Simulation summary

Formula  Symmetry  System  observed  Theory  Remark  Result
Cd6STe5  No. 156  -  -  r2SCAN50  -  calculated lowest direct band-gap energy E_dir 3.469 eV
BaNiPb2  No. 63  under uniaxial strain of +1% in the [100] direction  -  HSE03  -  calculated E_g 0.00 eV
Ag2B2S2TeSe  No. 5  -  -  r2SCAN  -  m_e* 0.33 mₑ
Bi2OS2  No. 129  at p = 8 GPa  -  r2SCAN+D3(BJ)  -  volume 19.7 Å³ per atom
zinc metasilicate (ZnSiO3)  No. 155  -1.5% (0001) biaxial strain, out-of-plane dimension fixed  -  r2SCAN  -  calculated E_g 4.29 eV
Sr2SiS4  No. 40  -  -  HSE06  doubtful: it includes the strain energy of another functional's geometry  formation energy per atom -1.69 eV atom⁻¹
YbPt2  Fd-3m  -  volume = 16.75 Å³/atom (diffraction)  PET-OMat-S (machine-learned potential)  -  volume 18.5 Å³ per atom
VAg4  C2/m  -  -  PBEsol  -  DOS within ~0.4 eV of E_F 0.735 states/eV per atom; largest local magnetic moment (spin contribution) 2.407 μ_B
RuW3Ni2Ag2Al8  No. 69  -  -  MACE-MPA-0 (machine-learned potential)  without LO-TO splitting  maximum zone-center phonon frequency (no LO-TO splitting) 332 cm-1
LaY2O4I  No. 123  -  -  HSE06  -  calculated E_g 3.29 eV
Zn3S2Se  No. 160  -  -  r2SCAN+SOC  -  calculated lowest direct band-gap energy E_dir 2.060 eV
Mg2AgBr5  No. 63  -  -  PBEsol  -  lowest zone-center optical phonon frequency (negative if imaginary) -41.94 cm-1; orientationally averaged electronic relative permittivity ε_r,∞ 3.934; polarization-averaged long-wavelength refractive index 1.984